Computed values

mBEEF gives ZrAuAl in Amm2 a volume of 18.1 Å³/atom.

When unstrained HfO2 (phase not stated) is measured, the smallest direct gap is 5.9 eV. DFT (PBEsol) predicts that rutile HfO2 in P42/mnm (biaxial ε∥ = +1%, (001) plane) has a calculated smallest direct gap of 3.815 eV.

PET-MAD-S 1.6 (machine-learned potential) predicts that SnGaZn2Cu4La2 in C222 has a bulk modulus of 89 GPa.

N12 predicts that AlHg2CuSe4 in I-42m has an energy of formation of -0.34 eV/atom.

DFT (PBEsol) gives In4CuAg in P4/mmm a density of states within about 0.2 eV of the Fermi level of 0.352 states/eV per atom, a shear modulus (Hill average) of 24.89 GPa, a Young's modulus (Hill average) of 66.09 GPa, an elastic constant C11 of 98.87 GPa, an elastic constant C12 of 43.07 GPa and an elastic constant C13 of 49.96 GPa.

MACE-MPA-0+D3(BJ) (machine-learned potential) gives ordered In0.4Ga0.6P0.6As0.4 in R3m a volume of 23.5 Å³/atom.

DFT (PBEsol) gives GaIrTiSr in F-43m a lowest optical phonon at the zone centre (negative if imaginary) of 118.9 cm⁻¹ and a birefringence (extraordinary less ordinary index) of 0.000.

DFT (LDA) predicts that PdRu7 in Im-3m (in the Fe7Pd lattice) has a density of states within about 0.2 eV of the Fermi level of 1.615 states/eV per atom.

DFT (r2SCAN) predicts that K2CdSiS3Te in Cm has a volume of 28.7 Å³/atom.

r2SCAN+D4 predicts that Zn2SrCl2F4 in Cm (remark: doubtful: the cell and its end members may not have kept one structure) has an energy of mixing from SrZn2F6 and SrZn2Cl6 in the C2/m structure of 19.27 meV/atom.

r2SCAN+D3(BJ) gives LuHI in R-3m (remark: doubtful: the average over energy may be far from the value at the Fermi level itself, and can even change the other way) a density of states within about 0.2 eV of the Fermi level of 0.201 states/eV per atom.

DFT (LDA) predicts that Rh2CuGa in Fm-3m has an energy of formation of -0.37 eV/atom.

WC predicts that Rh2Zn in Fd-3m (in the MgRh2 lattice) has a largest spin moment on one atom of 0.000 μB.

SevenNet-0 (machine-learned potential) gives PbThK2SeS3 in Pm an energy of formation of -1.40 eV/atom.

DFT (PBEsol) predicts that Rb2AsCl5 in I4mm has an energy of formation of -1.42 eV/atom.

PET-OMAD-S (machine-learned potential) predicts that ordered AlP0.25As0.5Sb0.25 in P-42m has a shear modulus (Hill average) of 34.89 GPa, a Young's modulus (Hill average) of 88.95 GPa, an elastic constant C11 of 96.97 GPa, an elastic constant C12 of 49.44 GPa, an elastic constant C13 of 50.35 GPa and an elastic constant C33 of 98.01 GPa.

r2SCAN+rVV10 gives AlGa2B2N5 in Imm2 (under an applied pressure of 2 GPa) a lowest optical phonon at the zone centre (negative if imaginary) of 157.5 cm⁻¹.

hybrid DFT (HSE06) predicts that AgCuMgSnTe4 in I-4 (+2% uniaxial strain along [001], other dimensions held) has a calculated smallest direct gap of 0.841 eV, an energy relative to the unstrained cell of 2.093 meV/atom and a uniaxial stress, positive in tension of 1.072 GPa.

HISS predicts that AgZnAu4Cd2Ba2 in C222 has a calculated band gap of 0.00 eV.

PET-OMAD-S (machine-learned potential) gives Ta2CdO6 in C2/m a shear modulus (Hill average) of 47.95 GPa, a Young's modulus (Hill average) of 126.2 GPa, a Poisson's ratio (Hill average) of 0.316, a longitudinal speed of sound in a polycrystal of 4.738 km/s, a transverse speed of sound in a polycrystal of 2.459 km/s and an elastic Debye temperature of 346.1 K.

DFT (LDA) gives LaAu2Ga2 in I4/mmm a volume of 20.0 Å³/atom.

rVV10 gives Sn3Ge2S10 in P-3m1 (on the lattice of Sn3Ge2Se10) a density of states within about 0.4 eV of the Fermi level of 0.212 states/eV per atom.

rVV10 gives HRhS2 in Pmn21 (biaxial ε∥ = +2%, (010) plane) an energy relative to the unstrained cell of 6.251 meV/atom and a mean in-plane stress, positive in tension of 3.022 GPa.

DFT (r2SCAN) gives Rb4KAgTe2H2 in I4/mmm a hole mass (harmonic mean over directions) of 0.613 m_e.

DFT (r2SCAN) predicts that Ni2PdVGe2 in P4mm (under an applied pressure of 15 GPa) has a lattice constant a of 3.490 Å, a lattice constant c of 6.102 Å, a density of 9.385 g/cm³, a mean distance to the nearest neighbour of 2.364 Å, a shortest distance from Ni to its first shell of neighbours of 2.328 Å and a longest distance from Ni to its first shell of neighbours of 2.783 Å.

In the lab, unstrained CuSrO2 (Cmcm) shows a band gap of 1.42 eV (single crystal, 300 K, polarized absorption). hybrid DFT (HSE06) predicts that orthorhombic CuSrO2 (+3.6% shear, axes [010] and [001]) has a calculated band gap of 0.00 eV.

r2SCAN+D3(BJ) gives PtTi3Se8 in P-3m1 (in the Hf3PtSe8 lattice) (remark: without LO-TO splitting) a top optical phonon of 273 cm-1.

DFT (LDA) predicts that AgZrMg4 in P4/mmm has a density of states within about 0.2 eV of the Fermi level of 0.546 states/eV per atom.

r2SCAN+D3(BJ) gives HfCa6O8 in Fm-3m a lowest optical phonon at the zone centre (negative if imaginary) of 123.7 cm⁻¹, a mean electronic relative permittivity of 3.398, a long-wavelength refractive index (mean over directions) of 1.843 and a birefringence (extraordinary less ordinary index) of 0.000.

hybrid DFT (HSE06) predicts that AgNa2AsSe4 in I-4 has a volume of 26.9 Å³/atom.

DFT (r2SCAN) gives Ru3FeCo4 in Im-3m a lowest optical phonon at the zone centre (negative if imaginary) of 132.1 cm⁻¹.

r2SCAN+SOC predicts that ZrZn2Ga in I4/mmm has a density of states within about 0.2 eV of the Fermi level of 0.522 states/eV per atom and a mean Fermi velocity of 6.085 10⁵ m/s.